Calculations on AgAlCo2 [P3m1] (-1% uniaxial strain along [1-100]) with DFT (r2SCAN) (remark: without LO-TO splitting) yield an ω_max(Γ) of 327 cm^-1. With PET-OMat-S (machine-learned potential), we obtain for ZnSiO3 [C2/m] a volume of 9.8 Å3/atom. As measured, ZnSiO3 (C2/c) has a volume of 11.05 Å³/atom (diffraction). With PET-OMat-S (machine-learned potential), we obtain for ThTeF2 [Pmmn] (-2.4% uniaxial strain along [001], other dimensions held) (remark: without LO-TO splitting) an ω_max(Γ) of 373 cm^-1. With RPA@r²SCAN, we obtain for AgLi2S4Sb [I-42m] a ΔHf of -0.80 eV per atom. With HSEsol, we obtain for Ga3NPSb [P3m1] (at 6 GPa) a theoretical band gap of 0.00 eV. Calculations on MgScIrNi [F-43m] with PET-OMat-S (machine-learned potential) yield a volume of 15.5 Å3/atom. With DFT (r2SCAN), we obtain for LaTiTaO6 [P-31c] an a of 5.216 Å, a c-axis length of 10.33 Å, a mass density of 6.325 g/cm³, a mean NN distance of 2.019 Å, a min. O–1NN distance of 1.961 Å and a longest center-to-vertex distance in the O coordination polyhedron of 1.983 Å. With hybrid DFT (HSE06), we obtain for Al2Cu2NiPtTi2 [P-4m2] (remark: doubtful: it includes the strain energy of another functional's geometry) a ΔHf of -0.66 eV per atom. With PET-OMAD-S (machine-learned potential), we obtain for Nb5W3 [P4/mmm] (remark: without LO-TO splitting) an ω_max(Γ) of 235 cm^-1. With optB88-vdW, we obtain for ordered Ge0.25Si0.75 [P2/m] (remark: without LO-TO splitting) an ω_max(Γ) of 488 cm^-1. In experiments on Ge0.25Si0.75 (diamond-type random alloy, Fd-3m), the highest zone-centre phonon is 502 cm⁻¹ (film, 300 K, Raman scattering). Calculations on Li3Na3Po2Te [Imm2] (+2.25% uniaxial strain along [001]) with DFT (r2SCAN) (remark: without LO-TO splitting) yield an ω_max(Γ) of 253 cm^-1. With PET-OMat-S+D3(BJ) (machine-learned potential), we obtain for LaLuO3 (lanthanum lutetium oxide) [P-6m2] a lowest ω_opt(Γ) (< 0 if imaginary) of 74.51 cm^-1, a mean κ_lat (T = 300 K) of 9.379 W m⁻¹ K⁻¹, a κL perpendicular to c at 300 K of 7.774 W m⁻¹ K⁻¹, a lattice thermal conductivity κL along c at 300 K of 12.59 W m⁻¹ K⁻¹ and an isotopically pure lattice thermal conductivity κ_pure at 300 K, averaged over x, y and z of 9.383 W m⁻¹ K⁻¹.